Simulation summary

DFT-PBE predicts that cubic Ba2CaO6Te (Fm-3m) (external pressure of 6 GPa) has an average volume per atom of 14.5 Å^3/atom.
Experimentally, CdS (F-43m) has a highest zone-centre phonon of 246 cm⁻¹ (film, 4.1 nm, 100 K, in situ resonant Raman). DFT-PBEsol predicts that zincblende CdS (-1.5% (110) biaxial strain, out-of-plane dimension fixed) (remark: without LO-TO splitting) has a maximum zone-center phonon frequency (no LO-TO splitting) of 249 cm-1.
DFT-PBEsol gives tetragonal BiGeS4Sb (I-4m2) an average volume per atom of 23.1 Å^3/atom.
PBE+U gives trigonal BaMnO8P2 (P-3m1) an average volume per atom of 14.2 Å^3/atom.
PBE+D3(BJ) predicts that trigonal HgSe2Zn (P3m1) (remark: without LO-TO splitting) has a maximum zone-center phonon frequency (no LO-TO splitting) of 209 cm-1.
When Cl3La (P63/m) is measured, the band gap is 7.0 eV. GW (G₀W₀@PBE) predicts that hexagonal Cl3La has a calculated energy band gap of 7.08 eV.
DFT-PBE predicts that orthorhombic AuCu2Sn (Amm2) ((001) biaxial strain, ε = -1%) has a calculated energy band gap of 0.00 eV.
Experimentally, unstrained AlP (zincblende, F-43m) has a zone-centre TO phonon of 54.5 meV, or 440 cm⁻¹. GFN1-xTB (tight binding) gives zincblende AlP (F-43m) (+3.6% [110] uniaxial strain, lateral dimensions fixed) (remark: without LO-TO splitting) a maximum zone-center phonon frequency (no LO-TO splitting) of 357 cm-1.
DFT-PBEsol predicts that cubic FeH6MgSr (F-43m) has a calculated smallest direct gap of 1.396 eV.
DFT-PBE predicts that cubic BaFeH6Sr (F-43m) has an average volume per atom of 12.7 Å^3/atom.
DFT-PBEsol gives HfMoN2 (P-6m2) (+1.5% biaxial strain in the (11-20) plane, other dimensions held) a nearest-neighbor distance averaged over all atoms of 2.196 Å, a shortest Hf–neighbor distance in the first coordination shell of 2.278 Å and a longest center-to-vertex distance in the Hf coordination polyhedron of 2.285 Å.
PBE0 predicts that sulvanite-type Cu3Se4Ta (P-43m) (uniaxial [111] strain of +2.4%) has a calculated smallest direct gap of 3.714 eV.
Measurements on unstrained Al2Se3 (defect wurtzite, P63mc) find a band gap of 3.1 eV (300 K). r2SCAN+D4 predicts that trigonal Al2Se3 (P-3m1) (uniaxial [1-100] strain of +0.8%) has a calculated smallest direct gap of 1.429 eV.
rev-vdW-DF2 predicts that rhombohedral GeSi7Sn2 (R3m) (+3% (0001) biaxial strain, out-of-plane dimension fixed) has a density of states within about 0.2 eV of the Fermi energy of 0.033 states/eV per atom, a strain-induced change in total energy of 20.95 meV per atom and a mean in-plane stress σ_∥ (positive = tensile) of 4.426 GPa.
SevenNet-0 (machine-learned potential) predicts that MgZn6O7 (Cm) has a G_Hill of 37.96 GPa, a Hill-averaged Young's modulus of 103.5 GPa, a ν_VRH of 0.364, a polycrystalline longitudinal elastic wave velocity v_l of 5.925 km s⁻¹, a polycrystalline transverse sound velocity of 2.740 km s⁻¹ and an elastic Debye temperature θ_D of 397.0 K.
PBE+D3(BJ) gives Ta3WS8 (Imm2) (+2.4% biaxial strain in the (010) plane, other dimensions held) a strain-induced change in total energy of 17.10 meV per atom and a mean in-plane stress σ_∥ (positive = tensile) of 6.105 GPa.